Calculated properties

Hf5N5O2 (No. 12), (001) in-plane biaxial strain of -0.8% by PET-OMat-S (machine-learned potential) -> volume 11.6 Å³/atom
CoZnO2 (No. 8), (001) in-plane biaxial strain of -2% by BLYP -> volume 12.4 Å³/atom
BaSrO2 (R-3m), -1.5% biaxial strain in the (0001) plane by PBEsol+D3(BJ) -> volume 17.8 Å³/atom
LuMn4Al8 (I4/mmm), at 8 GPa by PBEsol -> volume 13.5 Å³/atom
Pb2BiVO6 (No. 123), under 6 GPa pressure by SevenNet-0 (machine-learned potential) (remark: not the ground state) -> volume 13.9 Å³/atom [measured: Pb2BiVO6 (Pc) at ambient pressure: volume 16.36 Å³/atom (diffraction)]
Ruddlesden–Popper Sr2FeO3F, spin-paired calculation by PBEsol -> volume 12.9 Å³/atom [measured: Sr2FeO3F (P4/nmm): volume 14.05 Å³/atom (293 K, diffraction)]
PFeNi2O6 (No. 146) by PBE -> volume 9.1 Å³/atom
AuAgZn2 (No. 225) by PBE -> volume 16.1 Å³/atom [measured: volume 15.60 Å³/atom (diffraction)]
PdCd3 (No. 221), +3% uniaxial strain parallel to [001] by PBEsol -> volume 18.1 Å³/atom
ZrHfO4 (No. 115) by PBEsol -> volume 10.9 Å³/atom
TiCoGe (No. 189) by PBEsol -> volume 13.3 Å³/atom
Ti2SiGe3 (No. 8) by PET-OMat-S (machine-learned potential) -> volume 17.8 Å³/atom
Sn2S3Se (No. 26), -1.2% uniaxial strain parallel to [010] by SevenNet-l3i5+D3(BJ) (machine-learned potential) -> volume 23.8 Å³/atom
ZnSiO3 (zinc metasilicate) (No. 155) by PBEsol -> volume 8.9 Å³/atom [measured: ZnSiO3 (C2/c): volume 11.05 Å³/atom (diffraction)]
NaCuO (No. 139) by PBEsol -> volume 15.0 Å³/atom [measured: volume 15.27 Å³/atom (diffraction)]
cubic lithium sulphide, (001) in-plane biaxial strain of -2% by MS2 -> volume 14.7 Å³/atom [measured: unstrained Li2S (Fm-3m): volume 15.62 Å³/atom (diffraction)]
TiSiO4 (Cmmm), -0.75% biaxial strain in the (001) plane by vdW-DF-cx -> volume 9.1 Å³/atom
Ba3HfTi2O9 (No. 25) by MACE-MPA-0 (machine-learned potential) -> volume 13.9 Å³/atom
high-temperature tetragonal lanthanum cuprate, -1% uniaxial strain parallel to [001] by PET-MAD-S 1.6 (machine-learned potential) -> volume 13.3 Å³/atom [measured: unstrained La2CuO4 (Cmce): volume 13.63 Å³/atom (diffraction)]
WMoTe4 (No. 164), (0001) in-plane biaxial strain of +0.75% by rev-vdW-DF2 -> volume 25.7 Å³/atom
YPt4B (P6/mmm) by PBEsol -> volume 15.8 Å³/atom
GaAlSb2 (No. 8) by LDA -> volume 28.1 Å³/atom
Bi4O4SeTe (No. 12) by MACE-MPA-0 (machine-learned potential) -> volume 19.8 Å³/atom
In4PAsSb2 (No. 156), (0001) in-plane biaxial strain of -1.5% by MACE-MPA-0+D3(BJ) (machine-learned potential) -> volume 30.2 Å³/atom